Simulation summary

Q: What does BEEF-vdW give for Mn2CaNP in Cmcm?
A: The density of states within about 0.2 eV of the Fermi level is 0.640 states/eV per atom, the spin polarisation near the Fermi level is 2.01 % and the largest spin moment on one atom is 1.596 μB.

Task: estimate the MACE-MPA-0 (machine-learned potential) result for SnMgK2S4 in I-42m.
Answer: shear modulus (Hill average) 14.08 GPa, Young's modulus (Hill average) 35.72 GPa, elastic constant C11 45.88 GPa, elastic constant C12 16.43 GPa, elastic constant C13 7.65 GPa and elastic constant C33 79.02 GPa

Task: estimate the HSE12 result for a (010) slab of La4N2O3 in C2/m (5.5 Å slab).
Answer: calculated band gap 2.02 eV

Task: estimate the rMS-RPBEl result for Ag2Ba2S2Se in C2/m.
Answer: electron effective mass 0.29 electron masses

Q: What does HSE06 hybrid DFT give for the (100) surface of Sr2CuO2ClI in I4mm (9.9 Å film) (remark: doubtful: it includes the strain energy of another functional's geometry)?
A: The surface energy is 0.77 J/m².

Task: estimate the HSE12s result for Rh3Pt in P63/mmc.
Answer: density of states within about 0.4 eV of the Fermi level 1.491 states/eV per atom

Task: estimate the r2SCAN+D3(BJ)-ATM+SOC result for a neutral interstitial carbon atom in BiCa in P4/mmm (32-site supercell, μ_Bi at the Bi-rich limit) (remark: doubtful: it includes the strain energy of another functional's geometry).
Answer: formation energy 2.61 eV

Q: What does DFT (PBEsol) give for SrCaIr4In4 in Cmmm?
A: The mean distance from Ca to its 16 nearest neighbours is 3.442 Å.

Task: estimate the r2SCAN-L result for GaAuZr in P-6m2.
Answer: density of states within about 0.2 eV of the Fermi level 0.318 states/eV per atom

Q: What does r2SCAN meta-GGA give for Au3K2CsC6 in C2/m?
A: The density is 4.676 g/cm³, the mean distance to the nearest neighbour is 1.891 Å, the lattice constant a is 11.99 Å, the lattice constant b is 6.368 Å, the lattice constant c is 8.233 Å and the β of the conventional cell is 98.91 °.

Q: What does r2SCAN meta-GGA give for ferrous pseudobrookite (iron dititanate)?
A: The lattice constant a is 3.750 Å, the lattice constant b is 9.712 Å and the lattice constant c is 10.08 Å.
Experimentally, FeTi2O5 (Cmcm) has a = 3.756, b = 9.812, c = 10.093 Å (diffraction, on the paper's own axes).

Q: What does r2SCAN meta-GGA give for an indium substitutional on tin (site 3 of 4) in SnGeTe2 in Cm (substitution level 1/12)?
A: The lattice constant a is 7.886 Å, the lattice constant b is 4.315 Å, the lattice constant c is 28.54 Å, the mean distance from the doped site to its 6 nearest neighbours is 3.179 Å and the change in volume per atom is -0.685 %.

Task: estimate the DFT (PBEsol) result for CsAgO in I4/mmm.
Answer: elastic constant C44 5.39 GPa, Poisson's ratio (Hill average) 0.336, longitudinal speed of sound in a polycrystal 2.597 km/s, transverse speed of sound in a polycrystal 1.290 km/s and elastic Debye temperature 145.0 K

Task: estimate the HSE12 result for the (110) surface of Ru2NiAl2 in I4mm (6.2 Å film).
Answer: work function 4.94 eV

Task: estimate the HSE06 hybrid DFT result for a (11-20) slab of BiAgSr in P63mc (9.8 Å slab) (remark: doubtful: it includes the strain energy of another functional's geometry).
Answer: surface energy 0.61 J/m²

Task: estimate the HSE06+D3(BJ) result for a platinum substitutional on tantalum in 2Ha-tantalum diselenide (substitution level 1/8) (remark: doubtful: it includes the strain energy of another functional's geometry).
Answer: substitution energy 1.65 eV

Task: estimate the r2SCAN meta-GGA result for MgYPt2 in P4/mmm (remark: doubtful: it relaxed to a cell whose proportions differ from the given one's by over 8%).
Answer: density of states within about 0.2 eV of the Fermi level 0.336 states/eV per atom, mean Fermi velocity 8.108 10⁵ m/s, shear modulus (Hill average) 36.20 GPa, Young's modulus (Hill average) 98.98 GPa, elastic constant C11 147.5 GPa and elastic constant C12 104.0 GPa

Task: estimate the PBE0 result for Cu substituting for Al (next to 3 C) in Al6C3N2 in R-3m (4.17% Cu).
Answer: calculated gap between filled and empty levels 0.000 eV

Task: estimate the r2SCAN meta-GGA result for a vanadium substitutional on manganese in Al2Ir2FeMnHf2 in P-4m2 (substitution level 1/4).
Answer: density of states within about 0.4 eV of the Fermi level 0.453 states/eV per atom, spin polarisation near the Fermi level 19.66 %, net spin moment of the cell 17.73 μB and largest spin moment on one atom 3.917 μB

Task: estimate the HSE06 hybrid DFT result for a neutral carbon-site vacancy (next to 3 Nb and 3 V) in VNb4C2N3 in P3m1 (40-atom cell, chemical potentials of the pure elements) (remark: doubtful: it includes the strain energy of another functional's geometry).
Answer: formation energy 1.43 eV

Q: What does DFT (PBEsol) give for Cu2CaSrO4 in I4/mmm?
A: The bulk modulus is 128 GPa.

Task: estimate the DFT (PBEsol) result for NbTa3As2P2 in Cm.
Answer: volume 16.3 Å³ per atom

Q: What does BEEF-vdW give for L10 RhV?
A: The density of states within about 0.2 eV of the Fermi level is 1.102 states/eV per atom and the mean Fermi velocity is 4.378 10⁵ m/s.

Task: estimate the DFT (PBEsol) result for HfNbCrN3 in C2/m (remark: not the ground state).
Answer: formation energy -1.18 eV per atom